tetragonal Bi2O2Se (bismuth oxyselenide) (space group I4/mmm) (under uniaxial strain of -1.5% in the [001] direction) was studied in DFT-PBE, where its lattice constant a equals 3.935 Å, its lattice constant c equals 12.21 Å, its density equals 9.293 g/cm³, its mean distance to the nearest neighbour equals 2.532 Å, its shortest distance from Bi to its first shell of neighbours equals 2.339 Å and its longest distance from Bi to its first shell of neighbours equals 2.339 Å. In the lab, unstrained Bi2O2Se (tetragonal layered, I4/mmm) shows a = 3.88, c = 12.16 Å.